Simulation summary

SrGeP₂ (I4̄2d) by r²SCAN-L => mean atomic volume 24 Å3/atom
indium selenide (InSe₃) (P1) by r²SCAN+D3(BJ) => mean atomic volume 29 Å3/atom
TaInSeCl₄ (C2) by r²SCAN+SOC => mean atomic volume 29 Å3/atom
Sr₂Ir₃Cu intermetallic (R3̄m) by vdW-DF-cx => mean atomic volume 19 Å3/atom
Al₃N₂P (I4̄m2) by HISS => mean atomic volume 13 Å3/atom
Ti₂CuPb intermetallic (P4/mmm) by AM05 => mean atomic volume 17 Å3/atom
PtN2O2 (R-3m), at 1 GPa by rev-vdW-DF2 => mean atomic volume 13 Å3/atom
Zn2TiSe2S2 (Fmm2) by r²SCAN => mean atomic volume 23 Å3/atom
potassium beryllium phosphide (KBeP) (P6̄m2) by r²SCAN => mean atomic volume 21 Å3/atom
tricalcium tungstate (P2₁/c) by PET-OMat-S (machine-learned potential) => mean atomic volume 13 Å3/atom; vs observed: volume = 12.91 Å³/atom (diffraction)
Zr₄N₂AsSb (P6̄m2) by mBEEF => mean atomic volume 16 Å3/atom
cubic gallium monophosphide by AFQMC => mean atomic volume 20 Å3/atom; vs observed: volume = 20.24 Å³/atom (diffraction)
2H-tungsten(IV) sulfide, (0001) plane strained biaxially by -0.75% by vdW-DF => mean atomic volume 20 Å3/atom; vs observed: unstrained WS2 (P63/mmc): volume = 17.68 Å³/atom (diffraction)
NaPt2Se3 (R-3m) by GGA-PBEsol => mean atomic volume 23 Å3/atom
PdSi (P4/nmm) by LDA => mean atomic volume 14 Å3/atom; vs observed: PdSi (Pnma): volume = 14.65 Å³/atom (diffraction)
tungsten trichloride (R3̄c) by HSE06 (remark: doubtful: a missing or small moment may come from starting with too little spin, or none) => mean atomic volume 21 Å3/atom
Li2O (Pnma) by r²SCAN+D3(BJ)-ATM => mean atomic volume 7 Å3/atom; vs observed: Li2O (Fm-3m): volume = 8.23 Å³/atom (diffraction)
magnesium nickel oxide (Mg₅NiO₆) (C2/m) by r²SCAN+rVV10 => mean atomic volume 9 Å3/atom
Mo₂WRu₃Ni₆ intermetallic (C2/m), (001) plane strained biaxially by -3.6% by GGA-PBEsol => mean atomic volume 12 Å3/atom
Sc₂TiZn₃ intermetallic (Cmmm) by r²SCAN => mean atomic volume 17 Å3/atom
CdZn₃Te₂Se₂ (Pmm2) by Stillinger-Weber (force field) => mean atomic volume 27 Å3/atom
fcc metallic silver, +1.6% strain applied along the [111] axis by SCC-DFTB (tight binding) => mean atomic volume 19 Å3/atom; vs observed: unstrained Ag (Fm-3m): volume = 17.05 Å³/atom (293 K, diffraction)
hafnium germanide (HfGe) (P2₁/m) by HSE06 => mean atomic volume 18 Å3/atom
RuCo₂Ga intermetallic (Fm3̄m) by HSE06 => mean atomic volume 13 Å3/atom